First-principles data

When ThSeF2 (Pmmn) is calculated with HSE06 hybrid DFT, the theoretical energy band gap is 3.34 eV.

When In2ScYN4 (R-3m, No. 166) (+1.6% [0001] uniaxial strain, lateral dimensions fixed) is calculated with DFT (PBEsol), the E(ε) − E(0) is 3.036 meV per atom and the axial stress under uniaxial loading (tensile positive) is 5.152 GPa.

When GaNaSbH (P3m1, No. 156) is calculated with r2SCAN meta-GGA, the reciprocal of the direction-averaged inverse hole effective mass is 0.155 mₑ.

When ZrHf2Sc9 (Immm, No. 71) (-2.25% [010] uniaxial strain, lateral dimensions fixed) is calculated with DFT (PBEsol) (remark: without LO-TO splitting), the highest Γ-point phonon frequency is 214 cm^-1.

We ran DFT-LDA on monoclinic Ag2CO3 (at 10 gigapascals) and found that its theoretical energy band gap is 0.67 eV. Experimentally, Ag2CO3 (P21/m) has an optical gap of 2.36 eV (from a Tauc plot for an indirect gap, at an unstated temperature, by diffuse reflectance, on a powder).

We ran MACE-MPA-0 (machine-learned potential) on Zn3HgMg2O6 (P3m1, No. 156) and found that its lowest zone-center optical phonon frequency (negative if imaginary) is 21.41 cm^-1.

We ran HSE06 hybrid DFT on Ti2NbHfN4 (I4/mmm, No. 139) (remark: doubtful: it includes the strain energy of another functional's geometry) and found that its E_f is -1.59 eV atom⁻¹.

When IrMo2Ti (F-43m, No. 216) is calculated with DFT (PBEsol), the E_f is -0.31 eV atom⁻¹.

We ran DFT (PBEsol) on chalcopyrite AlCuTe2 (+3% equibiaxial strain in (100), other strain components zero) and found that its theoretical minimum direct energy gap is 0.834 eV. Experiment gives unstrained AlCuTe2 (I-42d) a band gap of 2.06 eV (approximate).

We ran PBEsol+DMFT on NbAgCo3Ni (R3m) and found that its max. long-lived d moment (PM state) is 0.443 Bohr magnetons, its largest instantaneous d-shell moment m_inst is 1.760 Bohr magnetons and its quasiparticle mass enhancement 1/Z is 1.704.

We ran r2SCANh on AlSe (R-3m, No. 166) and found that its theoretical energy band gap is 1.93 eV.

When Ir3P3I5Cl (P31m) is calculated with HISS, the theoretical energy band gap is 1.17 eV.

When CsNa4CuO2Se (P4/mmm) is calculated with DFT (PBEsol), the electron effective mass is 0.59 mₑ.

We ran B3LYP+SOC on NaKCs2OI2 (Immm, No. 71) (+2.4% equibiaxial strain in (001), other strain components zero) and found that its theoretical energy band gap is 3.03 eV.

We ran DFT (PBEsol) on Ti3Nb2HfN6 (P312, No. 149) (in the unit cell of HfNb2Mo3N6) and found that its electron-phonon resistivity at 300 K is 24.9 micro-ohm cm.

We ran DFT (PBEsol) on PbRhTa (F-43m, No. 216) and found that its atomic volume is 19.9 Å3/atom.